Calculated properties

1. LiGe3SbTe5 (R3m, #160): DD-r²SCANH with spin-orbit coupling theoretical energy band gap 0.70 eV
2. Cs2GeF6 (cesium hexafluorogermanate) (Fm-3m, #225): HSE06 hybrid DFT theoretical energy band gap 8.75 eV
3. scheelite-type calcium molybdate (I4_1/a, #88): HSE06 hybrid DFT theoretical energy band gap 5.07 eV [measured: band gap 4.5 eV (tetragonal scheelite, single crystal, optical absorption)]
4. TbPO4 (terbium phosphate) (P2_1/c, #14): r2SCAN meta-GGA (remark: 4f levels left out) theoretical energy band gap 6.60 eV